DFT results

With r2SCAN+SOC, we obtain for a (101) slab of Ti2Ge (P4/nmm) (film thickness 9.7 Å) a DOS within ~0.2 eV of EF of 1.161 states/eV per atom.
Calculations on a (001) slab of Fe4Al3 (I4/mmm) (film thickness 9.8 Å) with r2SCAN (remark: doubtful) yield a spin polarisation near the Fermi level of -9.02 %.
With HSE06, we obtain for Zn_Na in NaBeAs (P63/mmc) (substituted fraction x = 1/8) a substitution energy E_sub of 2.2 eV.
Calculations on Mn3RuIn4Sn4 (P4) with MACE-MPA-0 (machine-learned potential) yield a mean atomic volume of 20 Å³/atom.
Calculations on O_i (q = 0) in ordered Hf0.4Zr0.4Ti0.2Se2 (P3m1) (periodic cell with 45 atoms) with rVV10 (remark: doubtful: the average over energy may be far from the value at the Fermi level itself, and can even change the other way) yield a DOS within ~0.4 eV of EF of 0.200 states/eV per atom.
Calculations on the (010) surface of InGa4PAs4 (Imm2) (6.0 Å film) with PBEsol (remark: doubtful: the gap is so narrow that the bands may be crossed or inverted) yield a calculated energy gap of 0.0 eV.
Calculations on a (110) slab of Cs3BAs2 (C2/c) (film thickness 6.7 Å) with r2SCAN yield an ionisation energy of 2.4 eV.
With r2SCAN+rVV10, we obtain for ScZrSi (P4/nmm) a ΔHf of -0.7 eV per atom.
Calculations on Sb_As (next to 3 Hf and 3 Y) in Y5Hf3As8 (R-3m) (substituted fraction x = 1/16) with MACE-MPA-0 (machine-learned potential) yield a substitution energy E_sub of 1.1 eV.
With PBEsol, we obtain for Ag5Sn (Cmmm) a DOS within ~0.2 eV of EF of 0.290 states/eV per atom.
Calculations on a (001) slab of Ti7Mn2 (C2/m) (film thickness 17.9 Å) with r2SCAN yield an average nearest-neighbor distance of 2.513 Å, a film thickness (nucleus to nucleus) of 16.46 Å and a shortest interatomic contact of 2.413 Å.
Calculations on a thin film exposing the (10-11) face of BaFe2H6 (≈9-Å-thick layer with the outermost H substituted by F, indices in the ordered crystal's lattice basis) with PBEsol yield a calculated energy gap of 0.0 eV.
With BEEF-vdW, we obtain for Ni2B (I4/mmm) a mean atomic volume of 10 Å³/atom. In the lab, Ni2B (I4/mcm) shows a volume of 8.82 Å³/atom (diffraction).
With r2SCAN, we obtain for Cu2HfTe3 (P-1) a cell parameter a of 4.081 Å, a b of 7.310 Å and a lattice parameter c of 10.39 Å.
With HSE06, we obtain for Ba_Sr in Sr2ScPd7P3 (I-4m2) (substituted fraction x = 1/4) a substitution energy E_sub of 0.5 eV.
Calculations on V_Pd (q = 0) (site 3 of 5) in Pd12CuSn3 (P4/mmm) (periodic cell with 32 atoms) with PBEsol yield a DOS within ~0.4 eV of EF of 0.689 states/eV per atom.
With HSEsol, we obtain for B_i (q = 0) in ScV2B6 (P6/mmm) (periodic cell with 27 atoms) a DOS within ~0.4 eV of EF of 0.262 states/eV per atom.
Calculations on Na2H2Cl3F (Pm) with HSE06 yield a calculated energy gap of 6.4 eV.
Calculations on TiOsRuSi (F-43m) with r2SCAN yield a cell parameter a of 5.990 Å.
Calculations on ordered Hg0.4Zn0.6Se0.4S0.4Te0.2 (Pm) with r2SCAN yield a calculated energy gap of 0.2 eV.
Calculations on Zr3VMo2Ge4 (Amm2) with LDA (remark: doubtful: it includes the strain energy of another functional's geometry) yield an excess enthalpy over a mechanical mixture of P4/mbm V2MoGe2 and P4/mbm Zr2MoGe2 of 37.67 meV per atom.
With MACE-MPA-0 (machine-learned potential), we obtain for Zn_Cu in CoCuAl (F-43m) (substituted fraction x = 1/8) a substitution energy E_sub of 0.1 eV.
Calculations on Ta substituting for Zr in ZrNbW4 (F-43m) (1 in 4) with BLYP yield a DOS within ~0.4 eV of EF of 0.776 states/eV per atom.
Calculations on HfPtSi2 (Pmn21) with PET-OMat-S (machine-learned potential) yield a ΔHf of -0.6 eV per atom.
With r2SCAN+rVV10, we obtain for Ga_Zn in YSc2Pd4Zn (R-3m) (substituted fraction x = 1/4) a DOS within ~0.4 eV of EF of 0.587 states/eV per atom.
Calculations on Sc3O (P6322) with PBEsol yield a C33 of 171.7 GPa, a C44 of 53.76 GPa, a Voigt-Reuss-Hill Poisson ratio ν_VRH of 0.257, a polycrystalline P-wave velocity of 6.643 km s⁻¹, an isotropic aggregate VS of 3.798 km s⁻¹ and a Debye temperature ΘD from the average sound velocity of 486.0 K.
With TM, we obtain for Pb_Al in YCuAl (P31m) (substituted fraction x = 1/9) a DOS within ~0.4 eV of EF of 0.548 states/eV per atom.
With r2SCAN, we obtain for Al_Si (site 1 of 3) in NbTi5Si6 (Immm) (substituted fraction x = 1/12) a substitution energy E_sub of 0.1 eV.
With r2SCAN, we obtain for Sn_i (q = 0) in CuRh2Sn2 (Pmma) (periodic cell with 30 atoms) a max. displacement of host atoms of 2.663 Å.
With PBEsol+SOC, we obtain for Ce2Br5 (P21/m) a DOS within ~0.4 eV of EF of 1.837 states/eV per atom, a maximum site-projected spin moment of 1.198 μ_B and a maximum magnitude of the site-projected orbital moment of 0.927 μ_B.
With r2SCAN, we obtain for WMo2Ga (P42/mmc) a D_calc of 12.22 g/cm3, an average nearest-neighbor distance of 2.542 Å, a cell parameter a of 4.927 Å, a lattice parameter c of 4.988 Å and an average distance between Ga and its 12 nearest neighbours of 2.766 Å.
Calculations on Ti2NbVPt12 (I4/mmm) with MACE-MPA-0 (machine-learned potential) yield a VRH shear modulus G of 107.6 GPa, an isotropic Young's modulus in the Voigt–Reuss–Hill (VRH) scheme of 282.4 GPa, a highest zone-center phonon frequency of the computed cell of 239.9 cm-1, an excess enthalpy over a mechanical mixture of P4/mmm TiVPt6 and P4/mmm TiNbPt6 of -4.466 meV per atom, a Voigt-Reuss-Hill Poisson ratio ν_VRH of 0.312 and a polycrystalline P-wave velocity of 4.768 km s⁻¹.